Computed values

In the lab, RhBi (P63/mmc) shows a volume of 20.55 Å³/atom (diffraction). When NiAs-type RhBi is calculated with DFT (r2SCAN), the atomic volume is 21.1 Å³/atom.

We ran DFT (r2SCAN) on ScCoSn (Pnma) and found that its atomic volume is 18.5 Å³/atom.

We ran DFT (r2SCAN) on Ra2MgUO6 (Fm-3m) and found that its atomic volume is 15.4 Å³/atom.

We ran DFT (r2SCAN) on Sc2MgIn (Fm-3m) and found that its atomic volume is 22.3 Å³/atom.